When Al2S3 (wurtzite) is measured, the band gap is 4.1 eV (298 K). According to PBEsol, aluminium sulphide (Al2S3) [Cc, No. 9] has a calculated largest energy gap near the Fermi level of 2.856 eV and a calculated E_LUMO − E_HOMO of 2.856 eV.
According to PET-OMAD-S (machine-learned potential), the (110) surface of IrMoO5 [Amm2] (4.1 Å film) has a specific surface energy of 0.80 J m⁻².
At the r²SCAN level, the point defect Sb_Si in SnMg2SiN4 [I-4, No. 82] (1 out of 4) (remark: doubtful: it includes the strain energy of another functional's geometry) shows a substitutional energy of 5.58 eV.
According to PBEsol, a 2D sheet of tin molybdenum sulfide (SnMoS4) has a unit cell dimension a of 3.277 angstrom, a lattice parameter b of 6.211 angstrom and a thickness t measured between outermost atomic centres of 3.117 angstrom.
According to r²SCAN, the (100) surface of Sr4PdPb [Pmn21] (10.7 Å film) has a work function Φ of 2.58 eV.
At the LDA level, the point defect I_S in molybdenite (molybdenum(IV) sulfide) [P63/mmc, No. 194] (+1% biaxial strain in the (0001) plane, 1/16 doping) (remark: doubtful: it includes the strain energy of another functional's geometry) shows a substitutional energy of 1.73 eV.
In the lab, NiO (Fm-3m) shows a volume of 9.12 Å³/atom (diffraction). At the LDA level, nickel monoxide (NiO) [Fm-3m, No. 225] (remark: doubtful) shows a V/N of 8.3 A^3/atom.
According to PET-OMat-S (machine-learned potential), the point defect As_Si (site 4 of 5) in Si5C3 [Pm, No. 6] (1 out of 20) has a substitutional energy of 0.72 eV.
According to PBEsol, the GeSiO4(100) surface [P-421m, No. 113] (thickness t = 8.6 Å) has a CBM depth below vacuum of 5.54 eV.
According to r²SCAN, the (010) surface of vanadium tungsten silicide (VWSi4) [Cmmm, No. 65] (thickness t = 3.9 Å) has a density of states within about 0.2 eV of the Fermi energy of 1.120 states/eV per atom.
At the PBEsol level, the point defect v_O× (site 2 of 2) in Mg2GeSiO6 [R3, No. 146] (40-atom supercell) shows a mean radial displacement of the defect's first coordination shell (positive outward) of -0.016 angstrom and a largest atomic shift in the host crystal of 0.217 angstrom.
At the PBE level, the SnPbSTe(11-20) surface [R3m, No. 160] (thickness t = 4.4 Å) shows a specific surface energy of 0.13 J m⁻².
At the LDA level, the point defect C_N in δ′-dititanium nitride (1 out of 10) shows a density of states within about 0.4 eV of the Fermi energy of 0.506 states/eV per atom.
At the SevenNet-0 (machine-learned potential) level, ZnMgGeO4 [Imma, No. 74] shows a formation energy per atom of -1.96 eV per atom.
According to PBEsol, the point defect Co_Si× (next to 4 Co) in nickel cobalt silicide (NiCo3Si8) [Cmmm, No. 65] (24-atom supercell) has a density of states within about 0.4 eV of the Fermi energy of 0.368 states/eV per atom, a spin polarisation in the vicinity of the Fermi level of -1.72 % and a net spin magnetic moment per cell of 0.677 μB.
At the PBE level, gallium aluminum arsenide (GaAlAs2) [Pmn21, No. 31] shows a calculated largest energy gap near the Fermi level of 0.939 eV and a calculated E_LUMO − E_HOMO of 0.939 eV.